First-principles data

* rhombohedral Ag$_5$Ta$_2$Nb$_3$S$_{10}$ [R3m]: r²SCAN+rVV10 theoretical band gap 0.0 eV
* rhombohedral AgAu$_3$Se$_2$ [R$\bar{3}$m]: HSE06 theoretical least direct gap 3.62 eV, density 4.05 g/cm³
* monoclinic Cs$_2$CrI$_4$ [P2$_1$/c]: r²SCAN+rVV10 formation energy -1.2 eV per atom
* HgAs2O6 [P-31m], (10-12) surface, against: water: r2SCAN semilocal ionisation energy 7.72 eV, semilocal electron affinity 6.11 eV
* La2Ti3O9 [P-3m1]: r2SCAN bulk modulus 200 GPa
* rhombohedral KYTe$_2$ [R$\bar{3}$m]: r2SCAN net magnetic moment 0.0 μB per atom
* brucite-type zinc hydroxide: r²SCAN+rVV10 volume 8 Å³ per atom [lab value: Zn(OH)2 (P212121): volume = 10.65 Å³/atom (5 K, diffraction)]
* monoclinic Na$_4$Ni$_3$Sb$_2$O$_{10}$ [C2/m]: r²SCAN+U (remark: the magnetic order is undecided) net magnetic moment 0.3 μB per atom
* orthorhombic Fe$_3$CoPt [Pnma]: PBE density 11.05 g/cm³, energy above competing phases 74 meV/atom, cohesive energy 5.11 eV/atom, states at Fermi level 0.92 per eV per atom
* CsSn [P42/nmc], no spin: r2SCAN volume 49 Å³ per atom [lab value: CsSn (I41/acd): volume = 45.51 Å³/atom (295 K, diffraction)]
* trigonal NaFe$_2$F$_6$ [P321]: r²SCAN+U volume 13 Å³ per atom
* orthorhombic PbRuO$_3$ [Imma]: r2SCAN formation energy -1.1 eV per atom
* cubic NaTl$_2$ [Fd$\bar{3}$m]: r2SCAN density 7.61 g/cm³, energy above competing phases 93 meV/atom, cohesive energy 1.79 eV/atom, states at Fermi level 0.38 per eV per atom
* CsBa3GeCl3 [Pm-3m]: r2SCAN formation energy -1.9 eV per atom
* orthorhombic Cs$_4$AgHgO$_4$ [Cmmm]: r2SCAN volume 28 Å³ per atom
* rhombohedral Ag$_2$RuNbO$_6$ [R$\bar{3}$]: r2SCAN volume 13 Å³ per atom
* MnSbS [P21/c]: PBE shear modulus 70 GPa, Young's modulus 170 GPa
* monoclinic BaCrRuH$_6$ [C2/c]: a study of an altermagnet's splitting in HSE06 (with r²SCAN's k-mesh correction) mean altermagnetic splitting in HSE06 0.188 eV
* hexagonal sodium phosphide: DD-r²SCANH excess of the least direct gap over the band gap by DD-r2SCANH 0.00 eV
* Cs$_2$KFeF$_6$ double perovskite: G0W0 from r²SCAN least direct gap within one spin by G0W0 from r2SCAN 8.39 eV, splitting of the conduction edge between the spins by G0W0 from r2SCAN 2.18 eV, band gap by G0W0 from r2SCAN 6.59 eV, splitting of the valence edge between the spins by G0W0 from r2SCAN 1.80 eV
* vacancy-ordered double perovskite rubidium hexaiodostannate [P4/mnc]: r²SCAN+rVV10 formation energy -1.0 eV per atom
* monoclinic La$_4$Fe$_3$O$_{12}$ [P2/m]: r²SCAN+U (remark: the magnetic order is undecided) net magnetic moment 0.2 μB per atom
* TaNS [P63mc]: r²SCAN+rVV10 density 7.59 g/cm³, cohesive energy 6.54 eV/atom
* cubic CaIrN [P2$_1$3]: PBE net magnetic moment 0.0 μB per atom
* tetragonal AgPd$_2$F$_6$ [P4$_2$/mnm]: r2SCAN density 5.65 g/cm³, cohesive energy 3.20 eV/atom, states at Fermi level 0.216 per eV per atom
* orthorhombic Mn$_2$F$_5$ [Immm]: r²SCAN+U formation energy -2.8 eV per atom
* cubic KNaS [P$\bar{4}$3m]: r2SCAN net magnetic moment 0.0 μB per atom
* cubic Hf$_4$RuPt$_6$Ga$_6$ [Im$\bar{3}$m]: r2SCAN net magnetic moment 0.0 μB per atom
* rhombohedral KAg$_2$F$_2$ [R$\bar{3}$m]: r2SCAN density 5.94 g/cm³, energy above competing phases 95 meV/atom, cohesive energy 3.25 eV/atom, states at Fermi level 0.08 per eV per atom
* Ta3W5B7 [Amm2]: r2SCAN shear modulus 221 GPa, Young's modulus 541 GPa
* cubic TiNb [Pm$\bar{3}$m]: r2SCAN net magnetic moment 0.0 μB per atom
* Na2Zn(C2O4)2 [P-1]: HSE06 formation energy -1.4 eV per atom